Calculated properties

## Y4AsSb2Se (Imma, orthorhombic), Imma-type order, 62% pairs of dissimilar atoms
LDA results
average DOS within approximately ±0.4 eV of the Fermi level: 0.262 states/eV per atom

## La3Cu2Zn4 (C2/m, monoclinic), +2.4% shear deformation between [100] and [010]
HSE06 results
average DOS within approximately ±0.2 eV of the Fermi level: 0.669 states/eV per atom
elastic strain energy: 0.662 meV/atom
shearing stress: 0.426 GPa

## Nb3Mo2WC2N4 (Cm, monoclinic)
r2SCAN results
formation energy per atom: -0.59 eV/atom

## SrCu2GeSb2 (P-3m1, trigonal)
HSE06 results
mean atomic volume: 22.9 Å³ per atom

## Li2SnTe3 (Imm2, orthorhombic)
TM results
remark: doubtful
harmonic mean of the directional hole effective masses: 0.948 mₑ

## NiIn4 (Im-3m)
TPSS results
computed energy band gap: 0.00 eV

## C10H2I2O2S2 (C2/c, monoclinic)
optB88-vdW results
computed min. direct gap: 0.663 eV

## RbHg2InTe4 (I222, orthorhombic)
HSE06 results
mean atomic volume: 40.7 Å³ per atom

## NbPt2Se4Te2 (Cm), -1% uniaxial strain along [010]
r2SCAN+rVV10 results
mean atomic volume: 23.8 Å³ per atom

## Li2Ge2Se3 (C2/m, monoclinic)
MS2 results
formation energy per atom: -0.60 eV/atom

## LiZrRhSn (F-43m)
LDA results
frequency of the lowest Γ-point optical mode (negative values denote imaginary frequencies): 174.9 cm-1

## BiNbO4 (Cmc21), +2% uniaxial strain along [010]
r2SCAN results
computed min. direct gap: 3.138 eV
experimental value: unstrained BiNbO4 (P-1): band gap 3.36 eV (powder, diffuse reflectance)